First-principles data

Formula, Symmetry, Case, Method, Remark, Result, observed
CsCl-type thallous bromide, -, -, optB88-vdW, -, computed energy gap 2.01 eV, band gap = 2.66 eV (indirect)
Fe6ZnSi, P2/m, -0.8% uniaxial strain along [100], DFT (PBE), -, average volume per atom 11.7 A^3/atom, -
KMnP, P4/nmm, -, DFT (PBEsol), not the ground state, "near-Fermi-level density of states (DOS, window half-width ≈ 0.2 eV) 0.765 states/eV per atom; spin polarization near EF -46.18 %; largest local spin magnetic moment μ_spin 1.642 Bohr magnetons", "ordered moment = 3.96 μB (powder, for Mn, 12 K, neutron diffraction)"
Ba₂ScTaO₆, P4/mmm, "(001) biaxial strain, ε = -1.2%", DFT (r2SCAN), -, lowest Γ-point phonon frequency excluding acoustic modes (imaginary reported as negative) 44.41 cm-1; direction-averaged optical dielectric constant 4.649; long-wavelength refractive index n∞ averaged over polarisation directions 2.156, -
MnTiO2Br2, -, sheet, RPBE, doubtful: it includes the strain energy of another functional's geometry, enthalpy of formation -1.67 eV/atom, -
Pb₆S₃SeTe₂, C2/m, "(100) biaxial strain, ε = -0.5%", PET-OMAD-S (machine-learned potential), -, average volume per atom 28.5 A^3/atom, -
Cd2SSe, P-4m2, -, LAK, -, average volume per atom 28.4 A^3/atom, -
CuSeO₄ (copper(II) selenate), Cmcm, -, PBEsol+D3, -, largest local spin magnetic moment μ_spin 0.633 Bohr magnetons, "CuSeO4 (Pnma): ordered moment = 0.9 μB (for Cu, 7.2 K)"
corundum-type In2O3, R-3c, +1.5% biaxial strain in the (0001) plane, DFT (PBE), -, harmonic mean of the directional hole effective masses 2.781 m_e, -
Hf₃ZrO₈, Pmm2, "(001) biaxial strain, ε = +1.6%", WC, -, computed energy gap 4.10 eV, -
Al2TeSe, P-6m2, +1.5% shear strain between [11-20] and [0001], DFT (LDA), doubtful: it includes the strain energy of another functional's geometry, energy difference ΔE with respect to the unstrained lattice 0.143 meV atom⁻¹, -
InGaAl₂Sb₄, Pmm2, under 2 GPa pressure, DFT (PBEsol), without LO-TO splitting, ω_max(Γ) 328 cm-1, -
In₈SeSTe₆, Cmm2, under 3 GPa pressure, DFT (r2SCAN), -, average volume per atom 28.8 A^3/atom, -
MnFe3, R-3m, +1% biaxial strain in the (11-20) plane, MEAM (force field), -, average volume per atom 12.0 A^3/atom, -
HfSiC₂, P6₃mc, -, DFT (PBEsol), -, me* 0.31 m_e, -
TaWMo₂S₈, P3m1, -, rev-vdW-DF2, doubtful, "near-Fermi-level density of states (DOS, window half-width ≈ 0.4 eV) 0.175 states/eV per atom", -
PdNiTe₄, P2/m, "(001) biaxial strain, ε = +1.5%", PBE+D3(BJ), -, longest Pd bond length in the first coordination shell 2.705 angstrom; (001) out-of-plane strain -1.227 %, -
Al₂NP, P3m1, "(0001) biaxial strain, ε = +1%", DFT (PBEsol), -, (0001) out-of-plane strain -0.509 %, -
gamma-silicon nitride, Fd-3m, -, PET-OMat-S (machine-learned potential), -, total energy with respect to the P63/m structure 151.7 meV atom⁻¹, -
AgP₂SbSe₆, C2, -, PBE+D3(BJ), doubtful, me* 0.51 m_e, -
MnGa2PbO6, P-6m2, -, MS2, -, "near-Fermi-level density of states (DOS, window half-width ≈ 0.2 eV) 0.106 states/eV per atom; spin polarization near EF 24.70 %; largest local spin magnetic moment μ_spin 3.666 Bohr magnetons", -
AlGa₂N₃, P3m1, -, DFT (PBE), -, average volume per atom 11.4 A^3/atom, -
TaRu₆N₇, R-3, with the lattice vectors of TaNb₆N₇, optB88-vdW, "doubtful: the average over energy may be far from the value at the Fermi level itself, and can even change the other way", "near-Fermi-level density of states (DOS, window half-width ≈ 0.4 eV) 0.478 states/eV per atom", -
Ca₂ZrTiO₆, P4/mmm, -, DFT (PBEsol), doubtful, harmonic mean of the directional hole effective masses 1.273 m_e, -